First-principles data

Q: What does r2SCAN+U give for Mn7Al2O10 in No. 5?
A: The heat of formation is -2.30 eV/atom.

Task: estimate the r2SCAN+U result for LiFeTiO4 in No. 8.
Answer: energy relative to the most stable decomposition products 35 meV atom⁻¹

Task: estimate the DFT-HSE06 result for CaMg5P4 in No. 164.
Answer: calculated energy band gap 1.97 eV

Q: What does HSEsol give for AgBr2 in No. 82?
A: The calculated direct gap Eg^dir is 1.10 eV, the ρ_calc is 4.59 g cm⁻³ and the energy relative to the most stable decomposition products is 101 meV atom⁻¹.

Q: What does DFT-r2SCAN give for CsOsO4 in No. 88?
A: The site magnetic moment (max.) is 0.30 μ_B, the μ_0M_s is 0.00 T and the energy by which FM order is favored over the best competing order is -2 meV per magnetic atom.

Task: estimate the r2SCAN+U+rVV10 result for CrCl2·2H2O in C2/m.
Answer: heat of formation -1.21 eV/atom
In experiments on CrCl2(H2O)2 (phase not stated), the formation enthalpy is -237.1 kcal/mol (298 K).

Q: What does r2SCAN+rVV10 give for Na2ZrSe3 in C2/m?
A: The average volume per atom is 23.5 Å³/atom.
In experiments on it, the volume is 23.81 Å³/atom (diffraction).

Q: What does DFT-r2SCAN give for Pd2Au7P in No. 187?
A: The average volume per atom is 16.9 Å³/atom.